Formula, Symmetry, experiment, Theory, Result
PbNa2S2, Pbcn, -, r²SCAN, calculated minimum direct band gap 2.34 eV
Li2Na2P2S6, C2/m, -, HSE06, calculated minimum direct band gap 4.07 eV
CaMgZnN2, P3m1, "CaMgZnN2 (alloy, P-3m1): band gap = 2.45 eV (300 K, band-to-band photoluminescence peak)", HSE06, calculated minimum direct band gap 2.38 eV; D_calc 4.15 g/cm³
Ag3Co(CN)6, P-31m, -, HSE06, calculated minimum direct band gap 4.98 eV
MgNa6O4, P6_3mc, -, HSE06, calculated minimum direct band gap 3.75 eV
rhombohedral double perovskite BiBa2SbO6, -, -, r2SCANh, calculated minimum direct band gap 4.07 eV; calculated band gap with SOC 2.70 eV; D_calc 7.47 g/cm³; energy above the convex hull of competing phases -38 meV/atom
Fe3Ge4As3, Im-3m, -, r²SCAN, calculated minimum direct band gap 0.68 eV
LiRhTiO4, Pm, -, HSE06, calculated minimum direct band gap 2.36 eV